Simulation summary

r2SCAN+SOC gives ZrTa2Si2C5 (P3m1) a cell volume per atom of 13.0 Å³/atom.
Experiment gives unstrained Ga2O3 (C2/m) a volume of 10.44 Å³/atom (273 K, diffraction). GFN1-xTB (tight binding) predicts that α-Ga2O3 (ε_biax = +3% in the (10-10) plane) has a cell volume per atom of 10.8 Å³/atom.